Computed values

Task: estimate the HSE06 result for GaIn₂Sb₃ [Imm2].
Answer: calculated smallest direct gap 0.336 eV

Q: What does PBEsol give for TaInO₄ [Cmmm]?
A: The calculated smallest direct gap is 2.505 eV.

Task: estimate the evGW0@PBEsol result for Na2YBiO4 [P2/m] (at 5 GPa).
Answer: calculated smallest direct gap 3.776 eV

Task: estimate the HSE06+D3 result for SiBr₄ [I4̄2m] (external pressure of 4 GPa).
Answer: calculated smallest direct gap 5.306 eV

Q: What does evGW0@r2SCAN give for Rb2TeBr4I2 [C2/m]?
A: The calculated smallest direct gap is 3.522 eV.

Task: estimate the HSE06 result for 3R-GaAgO₂ (+3% [11̄00] uniaxial strain).
Answer: calculated smallest direct gap 3.428 eV
As measured, unstrained GaAgO2 (β, cristobalite structure, Pna21) has a band gap of 2.18 eV.

Q: What does PBEsol give for La2TeSeH2 [P-6m2] (on the lattice of Lu2TeSeH2)?
A: The calculated smallest direct gap is 1.266 eV.

Task: estimate the WC result for AuCaBaAs [F4̄3m].
Answer: calculated smallest direct gap 0.751 eV

Task: estimate the B1WC result for antiperovskite SnCa₃O [Pm3̄m] (under biaxial strain of +1.5% in the (111) plane).
Answer: calculated smallest direct gap 0.611 eV, energy difference ΔE with respect to the unstrained lattice 4.066 meV atom⁻¹ and direction-averaged in-plane stress σip (positive for tension) 2.172 GPa

Q: What does LMBJ give for GaAgRbF₅ [Pmmm]?
A: The calculated smallest direct gap is 6.196 eV.

Task: estimate the B3LYP result for B₅PAsSb₃ [R3m] ((101̄0)-plane biaxial strain: +1.5%, cell clamped out of plane).
Answer: calculated smallest direct gap 2.174 eV

Q: What does PBEsol give for wurtzite-stannite Cu₂MgSiS₄ (under biaxial strain of +1.5% in the (001) plane)?
A: The calculated smallest direct gap is 1.644 eV.
Experiment gives unstrained Cu2MgSiS4 (orthorhombic, Pmn21) a band gap of 3.2 eV.

Q: What does BEEF-vdW give for Cd₃Sb₂S₄Te₂ [R3̄m]?
A: The calculated smallest direct gap is 0.936 eV.

Task: estimate the DD-r2SCANH result for Mg2CuAlSe4 [I-42m] (+1.5% biaxial strain in the (100) plane).
Answer: calculated smallest direct gap 3.218 eV

Task: estimate the HSE06 result for Ga₅InP₄As₂ [P3m1].
Answer: calculated smallest direct gap 1.194 eV, directionally averaged hole effective mass (harmonic mean) 0.264 m₀, isotropic shear modulus μ (Hill approximation) 48.41 GPa, VRH Young's modulus 120.3 GPa, c11 148.7 GPa and c12 44.43 GPa

Task: estimate the HSE06 result for Hg₃Pb₂Te₅ [I4̄m2] (fixed Cd₂Hg₃Te₅ cell).
Answer: calculated smallest direct gap 1.114 eV

Q: What does HSE06 give for Sr₃Ca₃As₄P₂ [P6̄2m] (fixed Ba₃Sr₃As₄P₂ cell)?
A: The calculated smallest direct gap is 1.192 eV.

Task: estimate the r2SCAN50 result for Cu₂Se [P4₃2₁2].
Answer: calculated smallest direct gap 3.849 eV
Measurements on Cu2Se (fluorite, Fm-3m) find a band gap of 1.2 eV (300 K, direct, uncertain).

Q: What does HSE06 give for Al₂In₂N₃P [Cm] (+0.5% [001] uniaxial strain)?
A: The calculated smallest direct gap is 0.548 eV, the energy difference ΔE with respect to the unstrained lattice is 0.206 meV atom⁻¹ and the uniaxial tensile stress (negative in compression) is 0.884 GPa.

Task: estimate the RS-DDH result for zinc-blende BP [F-43m] (+3% shear strain between [001] and [110]).
Answer: calculated smallest direct gap 3.757 eV
Experimentally, BP (F-43m) has a smallest direct gap of 4.25 eV (film, photo- and electroreflectance).

Task: estimate the HSE06+D3 result for TeP2O6F2 [P-3] (-1% biaxial strain in the (0001) plane).
Answer: calculated smallest direct gap 5.224 eV, energy difference ΔE with respect to the unstrained lattice 0.787 meV atom⁻¹ and direction-averaged in-plane stress σip (positive for tension) -0.471 GPa

Q: What does r2SCAN give for TiLi₂K₂S₄ [C222]?
A: The calculated smallest direct gap is 2.594 eV.

Task: estimate the HSE06 result for rutile GeO₂ (+1% [001] uniaxial strain).
Answer: calculated smallest direct gap 3.576 eV
Experimentally, unstrained GeO2 (rutile, P42/mnm) has an optical gap of 5.35 eV (direct-allowed transition).

Task: estimate the HSEsol result for ordered AlSb₀.₆As₀.₄ [Cm] (under biaxial strain of +1.5% in the (001) plane).
Answer: calculated smallest direct gap 1.874 eV

Task: estimate the r2SCAN0 result for Al₄ZnAs₄Se [R3m].
Answer: calculated smallest direct gap 3.400 eV

Q: What does B1WC give for ordered BBr₀.₅I₂.₅ [Pm] (external pressure of 2 GPa)?
A: The calculated smallest direct gap is 3.506 eV.

Task: estimate the PBEsol+D3(BJ) result for Be₂Si₂Bi₃Sb [C2].
Answer: calculated smallest direct gap 0.480 eV

Task: estimate the HSE06 result for Zn₂Hg₂CdSe₅ [I4̄m2] (fixed MgHg₂Zn₂Se₅ cell).
Answer: calculated smallest direct gap 1.036 eV

Q: What does r2SCAN give for HfLa₂SrO₆ [R3]?
A: The calculated smallest direct gap is 5.000 eV.

Task: estimate the HSEsol result for Mg₂CaTe₃ [Immm].
Answer: calculated smallest direct gap 2.377 eV

Q: What does sX-LDA give for GeSi5 [Imm2] (+1% uniaxial strain along [001])?
A: The calculated smallest direct gap is 1.326 eV.

Q: What does r2SCAN give for Mg₂Pb₃S₃Se₂ [R3m]?
A: The calculated smallest direct gap is 1.271 eV.